DFT results

Within HSE06+D3, an ultrathin sheet of PdPS (Pbcn) (1-layer-thick film) is found to have an E_vac − E_VBM of 6.45 eV.

Within r²SCAN0, SrRu₂O₆ (P3̄1m) (remark: doubtful) is found to have a calculated maximum bandgap in the neighbourhood of the Fermi energy of 0.765 eV and a calculated electronic gap between occupied and empty levels of 0.765 eV. Experimentally, it has a band gap of 0.4 eV (single crystal, 10 K, Ru L3 RIXS).

A (101̄0)-oriented surface of WCoGe (P6̄2m) (10.4 Å slab) was studied in HSE06 hybrid DFT (remark: doubtful: the cells may differ in a second way, such as a distortion that only some of them made, so their differences needn't come from the stated change), where its E_vac − EF equals 4.28 eV.

A Se dopant on a Te site (SeTe) (next to 4 Ba and 2 Ca) in ordered Ba₀.₇₅Ca₀.₂₅Te (P2/c) (12.5% Se substitution) was studied in WC, where its calculated maximum bandgap in the neighbourhood of the Fermi energy equals 1.477 eV and its calculated electronic gap between occupied and empty levels equals 1.477 eV.

Within DFT (PBEsol), a (010)-oriented surface of high-pressure orthorhombic FeP₄ (10.1 Å slab) is found to have a surface energy of 2.04 J/m^2.

Within DFT (PBEsol), a Br dopant on a Cl site (BrCl) in AmOCl (P4/nmm) (1 of 8 replaced) is found to have an a of 3.951 Å, a lattice parameter c of 6.747 Å, an average distance from the impurity site to the 13 nearest atoms of 3.206 Å and a relative change in volume per atom of 1.225 %.

Within HSE06 hybrid DFT, a neutral missing Al atom (Va_Al) in VCr₂AlB₄ (Pmmm) (supercell size: 32 atoms, reference: pure elements) (remark: doubtful: it includes the strain energy of another functional's geometry) is found to have a formation enthalpy of 3.82 eV.

Within GW (G₀W₀@r²SCAN), a neutral Cd-on-Zn antisite in CdZn2STe2 (I-4m2) (30-atom cell) is found to have a calculated maximum bandgap in the neighbourhood of the Fermi energy of 1.664 eV and a calculated electronic gap between occupied and empty levels of 1.664 eV.

A (100)-oriented surface of Rb₂CrCl₄ (I4/mmm) (5.0 Å slab) was studied in PBEsol+DMFT, where its maximum PM-phase persistent d-shell moment equals 3.955 μB and its max. instantaneous d moment equals 4.001 μB.

Within BEEF-vdW, Ti3IrCo2 (P-3m1) is found to have a magnetic moment per atom of 0.42 μ_B/atom.

AgBO₂ (I4̄2d) was studied in HSE06 hybrid DFT, where its calculated band gap equals 2.88 eV.

A (100)-oriented surface of SmMnSi (P4/nmm) (5.9 Å slab) was studied in PBEsol+DMFT, where its maximum PM-phase persistent d-shell moment equals 1.983 μB and its max. instantaneous d moment equals 2.662 μB.